formula; space group; system; functional; remark; result; experimental value
ZnIn2O4; Pnma; uniaxial ε_[100] = +2.4%, ε⊥ = 0; r2SCAN meta-GGA; -; computed Eg^dir 1.145 eV; -
ordered MoSe0.5Te1.5; P3m1; -; PBE+D3(BJ); -; conduction-band effective mass 0.47 m_e; -
ZrSiCSn; P3m1; -; PET-MAD-S 1.6 (machine-learned potential); -; frequency of the lowest Γ-point optical mode (negative values denote imaginary frequencies) -55.35 cm^-1; -
Nb5Al2C3; R-3m; -; SevenNet-l3i5 (machine-learned potential); without LO-TO splitting; highest Γ-point phonon frequency 600 cm^-1; -
Sn4ZrSe9Te; P3m1; -; PBE+D3(BJ); -; density of states N(E) averaged over approximately EF ± 0.4 eV 0.166 states/eV per atom; -
Ta2Nb2V3N7; C2/m; -; GGA-PBEsol; -; volume 9.7 A^3/atom; -
ordered GaTe0.5Se0.5; P-6m2; -; SevenNet-0+D3(BJ) (machine-learned potential); -; volume 27.1 A^3/atom; -
ordered Ba0.5Sr0.5HfO3; P4/mmm; biaxial ε∥ = -1%, (001) plane; PET-OMAD-S (machine-learned potential); -; volume 13.8 A^3/atom; -
Si5C3Ge2; R3m; -; MACE-MPA-0 (machine-learned potential); -; C44 36.31 GPa; -
ordered ZnSe0.5Te0.5; P3m1; -; GGA-PBEsol; -; conduction-band effective mass 0.09 m_e; -
Pb2AuTaO6; Fm-3m; -; r2SCAN meta-GGA; -; computed band gap 0.00 eV; -
ordered Mg0.5Zn0.5O; R-3m; biaxial ε∥ = +0.8%, (0001) plane; MACE-MPA-0 (machine-learned potential); -; volume 10.0 A^3/atom; -
Ta2N2PCl; Pc; -; DFT-LDA; doubtful: it includes the strain energy of another functional's geometry; E_f -0.99 eV atom⁻¹; -
ScMg2TaO6; Fm-3m; -; DFT-LDA; -; volume 12.2 A^3/atom; -
ordered Mg0.4Zn0.6O; Cm; biaxial ε∥ = -1.5%, (001) plane; AM05; -; computed Eg^dir 1.725 eV; Mg0.4Zn0.6O (alloy, wurtzite, P63mc): optical gap = 4.35 eV (film, 298 K, direct-gap plot, excitonic edge, barrier layer, optical transmittance)
TiMoCo6; P-6m2; biaxial ε∥ = -2.4%, (0001) plane; GGA-PBEsol; -; volume 10.6 A^3/atom; -
Pb4SnSeTe4; Imm2; uniaxial [001] strain of +1.2%; PET-OMat-S (machine-learned potential); -; volume 34.1 A^3/atom; -
ordered CuIn0.5Ga0.5O2; P-3m1; biaxial ε∥ = -1.2%, (0001) plane; MACE-MPA-0+D3(BJ) (machine-learned potential); -; volume 12.4 A^3/atom; -
NiAs-type MoN; P63/mmc; uniaxial [11-20] strain of +1.5%; GGA-PBEsol; -; volume 9.9 A^3/atom; unstrained MoN (P63mc): volume = 10.01 Å³/atom (diffraction)
GeBi3SbTe7; P3m1; -; DFT-LDA; -; conduction-band effective mass 0.11 m_e; -
ordered GaAs0.25Sb0.75; Cmmm; -; r2SCAN meta-GGA; -; E_f 0.25 eV atom⁻¹; -
Sb2Te3; R-3m; -; DFT-LDA; -; "shear modulus (VRH average) 29.99 GPa; Young's modulus (Voigt–Reuss–Hill average) 75.42 GPa; C11 91.64 GPa; C12 25.19 GPa; C13 39.50 GPa; C33 75.07 GPa"; shear modulus = 18 GPa (polycrystal, 300 K, resonant ultrasound), Young's modulus = 45 GPa (polycrystal, 300 K, resonant ultrasound)
ordered Hg0.75Zn0.25Te; P-4m2; biaxial ε∥ = +2.4%, (001) plane; AM05; -; volume 34.7 A^3/atom; -
orthorhombic SiSe2; Ibam; biaxial ε∥ = +0.5%, (100) plane; rev-vdW-DF2; -; harmonic mean of the directional hole effective masses 1.221 m_e; -
ZrWSi4; F222; at the lattice parameters of TiWSi4; GGA-PBEsol; -; "average nearest-neighbour interatomic distance 2.500 Å; ⟨dNN⟩ (Zr site, 14-fold coordination) 2.797 Å"; -
HfW3C4; P-43m; -; RPBE; -; computed band gap 0.00 eV; -
TiPtSi; Pnma; biaxial ε∥ = -2%, (010) plane; PET-MAD-S 1.6 (machine-learned potential); -; "energy difference ΔE with respect to the unstrained lattice 11.69 meV per atom; half-trace of the in-plane stress tensor (compression negative) -6.773 GPa"; -
SbB7N8; P-6m2; -; r²SCAN+D3(BJ); -; "crystallographic density Dx 3.050 g cm⁻³; average nearest-neighbour interatomic distance 1.602 Å; lattice parameter a 2.774 Å; c 25.28 Å; ⟨dNN⟩ (Sb site, 3-fold coordination) 1.601 Å"; -
Ge2SiC; Pmm2; -; vdW-DF-cx; -; computed band gap 0.00 eV; -
ordered SrHf0.5Zr0.5O3; Amm2; pressurized to 12 GPa; HSE06@PBE; -; computed band gap 5.47 eV; -
InI; Cmcm; -; r2SCAN meta-GGA; -; computed Eg^dir 1.615 eV; -
TaW2SnSe3S5; P3m1; +0.8% biaxial strain in the (0001) plane; PBE+D3(BJ); doubtful: the result may owe much to the strain of another method's geometry; density of states N(E) averaged over approximately EF ± 0.4 eV 0.323 states/eV per atom; -